Calculated properties

According to DFT-LDA, delafossite CuGaO2 (space group R-3m) (+1.6% uniaxial strain along [0001]) has a computed smallest direct gap of 1.785 eV. As measured, unstrained CuGaO2 (Pna21) has a band gap of 1.47 eV (powder, diffuse reflectance absorption edge). At the EV93 level, RbCsH2Te2 (space group Pm, No. 6) (remark: doubtful) shows a mean electron effective mass of 0.83 electron masses. At the r2SCAN+D3(BJ) level, SnClBr3 (space group Cc, No. 9) (remark: without LO-TO splitting) shows a highest zone-center phonon frequency of 346 cm⁻¹. At the r²SCAN level, Mn2CuAgO4 (space group P-6m2, No. 187) (remark: not the ground state) shows a net magnetic moment of 1.0 μB per atom. At the BEEF-vdW level, NiCaAsN (space group P4/nmm, No. 129) shows a volume of 15 Å³ per atom. At the r²SCAN level, Na2Cs2OI2 (space group I4/mmm, No. 139) shows a mean electron effective mass of 0.33 electron masses. According to mBJ, PtHfBa2O6 (space group Fm-3m, No. 225) has a computed band gap of 2.5 eV. At the HSE level, KCdYF6 (space group P312) shows a mean electron effective mass of 0.65 electron masses.